First-principles data

Task: estimate the HSE03 result for CsCu2Br3 (space group Cmcm, #63).
Answer: computed smallest direct gap 3.201 eV
In experiments on it, the optical gap is 3.89 eV (powder, photoluminescence excitation peak at room temperature).